Calculated properties

## amorphous In-Ga-Zn-O (In:Ga:Zn = 1:1:4), O atom (bonded to 1 In and 3 Zn at 1.96 to 2.16 Å), defect-free, melt-quenched sample 4
r2SCAN with semicore states results
remark: such values missed their lab check; a learned potential made the glass
quadrupole coupling C_Q of ¹⁷O: -2.22 MHz

## isolated Ir adatom at a close-packed step edge of W(110)
transition-state theory on RPBE with r2SCAN+rVV10's prefactor results
remark: the same calculation in r2SCAN+rVV10 missed its lab check on barriers; the prefactor is assumed, and may be tenfold off
rate per path of descending the step by exchange (25 °C): 1.2e-12 s⁻¹
rate per path of descending the step by exchange (100 °C): 7.6e-08 s⁻¹
rate per path of descending the step by exchange (250 °C): 0.023 s⁻¹
rate per path of descending the step by exchange (400 °C): 24 s⁻¹

## zinc-blende ZnSe [F-43m, #216], Ni-for-Zn substitution (Ni_Zn), total spin moment of 2 μB in the 0 charge state and 1 μB in the -1 charge state
r2SCAN meta-GGA results
remark: from an extrapolated curve; such barriers missed their lab check, and real ones can be far lower
classical capture barrier from the configuration-coordinate curves (hole capture at charge -1): 2.29 eV

## bare (100)-oriented Si0.5Ge0.5 surface reconstructed into a p(2×2) pattern of tilted dimers, reaction PH3 → PH2* + H*, in-plane cell area 1.22 nm², pressure of the gas 10 Pa
transition-state theory on rev-vdW-DF2//r2SCAN+rVV10 results
remark: this method missed its lab check on sticking probabilities; a by-product's leaving isn't counted; a lower path may exist; one random arrangement of the alloy; the product can fall back, so it assumes a further step that takes 1 s
log10 of the net rate per site in s⁻¹, ignoring competing reactions (150 °C): 3.8
log10 of the net rate per site in s⁻¹, ignoring competing reactions (250 °C): 1.2
log10 of the net rate per site in s⁻¹, ignoring competing reactions (350 °C): -0.8
log10 of the net rate per site in s⁻¹, ignoring competing reactions (450 °C): -2.2

## gaseous ZrCpBr2⁻, triplet, anion of: dibromo(cyclopentadienyl)zirconium
B2GP-PLYP-D3(BJ)//ωB97X-D3(BJ) results
remark: the singlet is spin-contaminated, so the true gap may differ much; a ground state's spin is unsure
electronic energy of the singlet relative to the triplet: 0.10 eV

## AlH3(NMe3) adsorbed on Ir(111), with a quarter layer of O in fcc hollows (2×2), coverage 0.98 per nm², reacted: split into AlC3H11N (on Ir and O) and H (on Ir), 1 Al-H bond opened
vdW-DF2 results
remark: not checked against measurements; other products may be lower
reactive adsorption energy from the gas (negative if exothermic): -3.34 eV

## a free-standing (11-20) film of 10 cation layers cut from wurtzite (P63mc) GaN, with 3 HF taken up on each face per 29 Å² cell
r2SCAN+rVV10 results
remark: not checked against measurements
polar displacement in the film's middle as a share of the bulk's (along the bulk's direction): 100 %
polar displacement of the cations relative to the anions in the film's middle (in-plane magnitude): 0.642 Å
polar displacement of the cations relative to the anions in the film's middle (out-of-plane magnitude): 0.005 Å

## alpha-PtI4
rev-vdW-DF2 results
volume: 35 Å³ per atom
expt.: volume = 34.80 Å³/atom (diffraction)

## a free-standing (001) film of 4 cation layers cut from polar orthorhombic (Pca21) Hf0.5Zr0.5O2, polar axis c, Hf and Zr in alternate planes, in-plane lattice relaxed, with areas as cut, bare, faces named by its polarization as cut
LDA on r2SCAN+rVV10 geometries results
remark: not checked against measurements; the film left that phase as it relaxed, and what it became depends on the search
excess energy per surface area (mean of both faces, relative to the crystal): 1.152 J/m²
energy relative to the bulk monoclinic (P21/c) phase: 519.4 meV per cation
vacuum level at the polarization's positive face minus that at its negative face: 0.00 eV

## gas-phase DEA pathway from ZnCl(OCH2CF3) to the fragment anion OCH2CF3⁻ and its neutral counterpart ZnCl
B2GP-PLYP-D3(BJ)//ωB97X-D3(BJ) results
remark: not checked against measurements
thermochemical threshold energy at 0 K: 1.27 eV

## cubic rocksalt (B1) GaN with magnesium and zirconium substituting 25% and 25% of the cations, respectively, unstressed, disorder represented by a single Ga24Mg12Zr12N48 quasirandom cell
DFT-LDA results
remark: the same calculation in r2SCAN+rVV10 missed its lab check
energy relative to the wurtzite phase: 164.4 meV per formula unit

## amorphous In-Zn mixed oxide with a molar In-to-Zn ratio of 1:3, O atom (bonded to 1 In and 2 Zn; 3.11 Å from the defect) at an O vacancy (charge +2; the missing O was bonded to 1 In and 3 Zn; nearest metals Zn at 2.0 Å, Zn at 2.3 Å, In at 2.6 Å, Zn at 2.7 Å and Zn at 3.3 Å)
HSE06 on r2SCAN geometries results
remark: such values missed their lab check; a learned potential made the glass; the sign means little, as η is near 1
quadrupole coupling C_Q of ¹⁷O: -3.13 MHz

## Al(CH3)F2* → AlF2* + CH3* on Al-terminated RuAl(100)
RPBE//rev-vdW-DF2 results
activation barrier from the adsorbed reactant: 1.42 eV
energy of the transition state relative to the gas-phase reactant: -0.33 eV

## amorphous Al2O3 with 7.2 OH per 100 Å² of surface, reaction O-H* + AlMe2(OiPr) → O-AlMe2* + iPrOH (AlMe2(OiPr) = isopropoxodimethylaluminium) at a full inhibitor layer of acetic acid (bound by AcOH + OH* → C2H3O2* + H2O; 5.4 per nm²), in-plane cell area 1.11 nm², pressure of the gas 10 Pa
transition-state theory on r2SCAN+rVV10 results
remark: not checked against measurements; one patch of a glass that a learned potential made; the reference layer relaxed to a lower form; the slab has a lower form; with estimated vibrations
Arrhenius activation energy of the reaction from the adsorbed state (250 °C): 2.30 eV
log10 of the prefactor of the reaction from the adsorbed state in s⁻¹ (250 °C): 13.1
log10 of the rate constant of the reaction from the adsorbed state in s⁻¹ (250 °C): -9.1
log10 of the reverse rate constant in s⁻¹ (250 °C): 7.5
log10 of the reaction probability per collision (250 °C): -18.0

## aqueous reaction of OH⁻ and N(CH3)4⁺ with Si(NH2)3-NH2 (a model cluster for Si3N4) that breaks the Si–N bond, 1 M pre-complexed etchant, +3 explicit H2O, associative route
B3LYP-D4/C-PCM results
remark: this method missed its lab check; ωB97M-V's Si-N barriers are far below those from measured etch rates
Gibbs energy rise at 25 °C (between the two points that set ωB97M-V's barrier): 74.3 kJ/mol

## AlN [F-43m, #216], Al-site Y at the (111) ISF, defect charge of 0
r2SCAN (VASP) results
Bader charge of Y (on the site nearest the fault plane): 2.0 e
shortest Y-N distance (on the site nearest the fault plane): 2.157 Å
displacement of Y off its site (on the site nearest the fault plane): 0.04 Å
Bader charge of Y (far from the fault): 1.9 e
shortest Y-N distance (far from the fault): 2.157 Å
displacement of Y off its site (far from the fault): 0.00 Å

## C [Fd-3m, #227], primary C recoil, PKA coordinated by 4 C, 184-atom supercell, 0 K, recoil direction [0.69 1 -0.38], 54° from the direction to a bonded neighbor, impact parameter 0.8 Å with the C atom 4.3 Å ahead
r2SCAN molecular dynamics results
remark: not checked against measurements; from the kinematics of one head-on collision with a free atom
minimum Xe ion energy to give the threshold recoil (for any lasting damage): 146 eV
minimum electron energy to give the threshold recoil (for any lasting damage): 204 keV

## Cl-atom loss on electron ionization of gaseous ZrClBr3 (products: ZrBr3⁺ + Cl + 2 e⁻)
ωB97M-V//ωB97X-D3(BJ) results
remark: not checked against measurements
thermochemical threshold energy at 0 K: 12.58 eV

## •Ga≡N3 defect near the interface of SiO2 on polar-face GaN, 0.7 Å into the GaN from interface 1, the Ga face, (0001), of GaN against SiO2, total charge 0, reaction: Ga-H + H′2 → Ga-H′ + HH′
HSE06 + transition-state theory with a kT/h prefactor results
remark: one path at one site in one model; an end point may not be fully relaxed; more than one step, with one saddle converged; not checked against measurements
log10 of the zero-point-corrected forward rate per second (at 125 °C): 5.1
log10 of the zero-point-corrected forward rate per second (at 400 °C): 8.5

## zinc blende GaN with O on 6.25% of the anion sites and compensating vacancies on 2.08% of the cation sites, no applied stress or strain, modeled with a Ga47N45O3 cell
r2SCAN+rVV10 results
remark: not checked against measurements
energy relative to the wurtzite phase: 16.0 meV per formula unit

## the reaction CH2C(O)O* + O* → CHC(O)O* + OH* on Mo(321)
harmonic transition-state theory on optB88-vdW//rev-vdW-DF2 results
remark: the same calculation in rev-vdW-DF2 missed its lab check on barriers
log10 of the forward rate constant in s⁻¹ (200 °C, per site at unit coverages): 0.2
log10 of the forward rate constant in s⁻¹ (300 °C, per site at unit coverages): 2.4
log10 of the forward rate constant in s⁻¹ (400 °C, per site at unit coverages): 4.0
log10 of the backward rate constant in s⁻¹ (300 °C, per site at unit coverages): 5.1

## amorphous In-Ga mixed oxide with a molar In-to-Ga ratio of 1:1, In atom (neighbours O at 2.12, 2.19, 2.20 and 2.33 Å; nearest metal Ga at 3.12 Å; 1.99 Å from the defect) with the most spin in its sphere at an O vacancy (charge +1; the missing O was bonded to 2 In and 1 Ga; nearest metals In at 2.0 Å, In at 3.0 Å, Ga at 3.1 Å, Ga at 3.2 Å and Ga at 3.3 Å)
LAK on r2SCAN geometries results
remark: a learned potential made the glass; this form is never the stable one in HSE06
net s spin on the atom (in its PAW sphere): 0.242 electrons
net p spin on the atom (in its PAW sphere): 0.097 electrons
net d spin on the atom (in its PAW sphere): -0.007 electrons

## bare Ge(100), with buckled dimers (p(2×2)), reaction HfCl4 → HfCl3* + Cl* (dissociative adsorption), 1.28 nm² cell
r2SCAN+rVV10 results
remark: not checked against measurements
adsorption energy before reaction (negative if bound): -1.11 eV
reaction energy (from the separated reactants to the product): -0.94 eV
reaction energy (from the separated reactants to the product, at the best site found): -1.00 eV

## HfO2 with the monoclinic P21/c structure, Cr acceptors on 12.5% of the cation sublattice, O-site vacancies (3.12%) providing charge compensation, unstressed, disorder represented by a single Hf28Cr4O62 quasirandom cell
DFT-LDA results
remark: the gap is narrow, which makes responses unsure
mean static permittivity (at fixed strain): 17.0
lowest principal static permittivity (at fixed strain): 14.6
middle principal static permittivity (at fixed strain): 17.8
highest principal static permittivity (at fixed strain): 18.7